First-principles data

Formula  Symmetry  System  Functional  Remark  Result  experiment
C15 Zn2Mg  Fd-3m  -  DFT (PBE)  -  volume 16.2 Å³ per atom  Zn2Mg (P63/mmc): volume = 16.23 Å³/atom (diffraction)
tetragonal PZT 50/50  P4mm  +2.4% biaxial strain in the (001) plane, other dimensions held  HSE06 hybrid DFT  -  computed band gap 3.03 eV  -
trigonal NbTaP2  P3m1  -  rSCAN  doubtful  density of states within about 0.2 eV of the Fermi level 0.402 states/eV per atom  -
graphite (C)  P63/mmc  +1% biaxial strain in the (0001) plane  r²SCAN+rVV10  -  strain normal to the (0001) plane 0.239 %  -
orthorhombic NiLi2O2  -  -  PET-OMat-S (machine-learned potential)  -  volume 9.8 Å³ per atom  volume = 9.39 Å³/atom (diffraction)
Ho2VMn5B2  P4/mbm  -  DFT (PBE)  -  volume 13.2 Å³ per atom  -
cubic cesium chloride  Pm-3m  -1.5% biaxial strain in the (110) plane  DFT-LDA  -  energy relative to the unstrained cell 2.516 meV/atom; mean in-plane stress, positive in tension -0.819 GPa  -
tetragonal NaBr2F  P4/mmm  -  DFT (PBEsol)  -  volume 23.4 Å³ per atom  -
rhombohedral Re3MoS4Te4  R3m  -  r2SCAN meta-GGA  doubtful  density of states within about 0.4 eV of the Fermi level 0.248 states/eV per atom  -
BaPtSi3  I4mm  -1.5% uniaxial strain along [001]  PET-MAD-S 1.6 (machine-learned potential)  without LO-TO splitting  highest zone-center phonon 344 cm⁻¹  -
AgAlO2  Pna21  +1.2% biaxial strain in the (010) plane  DFT (PBEsol)  -  lowest optical phonon at the zone centre (negative if imaginary) 46.03 cm⁻¹  -
hexagonal Si3P4  P63/m  -  DFT (PBE)  -  volume 21.8 Å³ per atom  -
orthorhombic SnSi3O8  Fmm2  at 2 GPa  WC  -  electron effective mass 3.40 electron masses  -
monoclinic PtCo2Fe  P2/m  -  SevenNet-l3i5 (machine-learned potential)  -  formation energy -0.07 eV per atom  -
Na2TaNbO6  R3  -  revPBE  -  electron effective mass 0.62 electron masses  -
CuZnO2  P-4m2  -  r²SCAN+rVV10  -  magnetic moment 0.25 μB per atom  -